BiInNi2Zr2 (I-42d) by r2SCAN+rVV10 => bulk modulus B_0 125 GPa
CaOs9Pt3Sb36Sr2 (P-3) by r2SCAN meta-GGA => bulk modulus B_0 106 GPa
Nd2WO6 (P212121) by r2SCAN+U => bulk modulus B_0 130 GPa
LaMg2N4Nb (I-42m) by r2SCAN meta-GGA => bulk modulus B_0 118 GPa
ordered Ba1.5Sr0.5ScTaO6 (P4_2/mcm) by r2SCAN meta-GGA => bulk modulus B_0 164 GPa
ordered Cs0.875Na0.125Pb (Pa-3) by r2SCAN+rVV10 => bulk modulus B_0 12 GPa
Be4CuFO4 (R-3m) by r2SCAN+U => bulk modulus B_0 192 GPa
B2NTiV2 (Pmmn) by r2SCAN meta-GGA => bulk modulus B_0 288 GPa
ordered PtSn0.5Si0.5Se (P2_1) by r2SCAN+rVV10 => bulk modulus B_0 132 GPa
Co4MnZn2Zr (R-3m) by r2SCAN meta-GGA => bulk modulus B_0 131 GPa
Ag2GaAlTe4 (I-42m) by r2SCAN meta-GGA => bulk modulus B_0 47 GPa
Be4Pd (I4/m) by r2SCAN meta-GGA => bulk modulus B_0 151 GPa
Hf4TiSn3O16 (P1) by r2SCAN meta-GGA => bulk modulus B_0 188 GPa
OPd2Zr4 (Fd-3m) by DFT (PBEsol) => bulk modulus B_0 163 GPa
Fe3Ni (P4/mmm) by r2SCAN meta-GGA => bulk modulus B_0 186 GPa
C4Cr5N (Amm2) by DFT (PBEsol) => bulk modulus B_0 379 GPa
oP10-B4Cr by r2SCAN meta-GGA => bulk modulus B_0 282 GPa; vs experiment: bulk modulus 230 GPa (powder, high-pressure X-ray diffraction)
Be2RuSi (P4/mmm) by DFT (PBEsol) => bulk modulus B_0 184 GPa
PoSn (R3m) by r2SCAN+rVV10 => bulk modulus B_0 33 GPa
Li2Ca8O9 (R-3m) by r2SCAN meta-GGA => bulk modulus B_0 113 GPa
AuBiInPt (P2_1/m) by r2SCAN meta-GGA => bulk modulus B_0 98 GPa
MnOsAl3 (P4/mmm) by r2SCAN meta-GGA => bulk modulus B_0 151 GPa
ordered FeGa2.5Al0.5 (P2_1) by r2SCAN meta-GGA => bulk modulus B_0 108 GPa
W3Ge (Pm-3n) by r2SCAN meta-GGA => bulk modulus B_0 283 GPa